DFT results

Task: estimate the rev-vdW-DF2 result for monoclinic Ta5S8 [C2/m] (P = 6 GPa).
Answer: calculated band gap 0.00 eV

Task: estimate the r2SCAN result for monoclinic Bi4PbSrO8 [Cm].
Answer: calculated band gap 2.44 eV

Q: What does HSE06 give for CdTiO3 [Pnma] (+1.6% uniaxial strain along [001], other dimensions held)?
A: The calculated band gap is 3.65 eV.
Measurements on unstrained CdTiO3 (Pnma) find a band gap of 2.8 eV (powder, diffuse reflectance).

Q: What does SOGGA11-X give for Zn2CdHg4STe6 [Cm]?
A: The calculated band gap is 2.22 eV.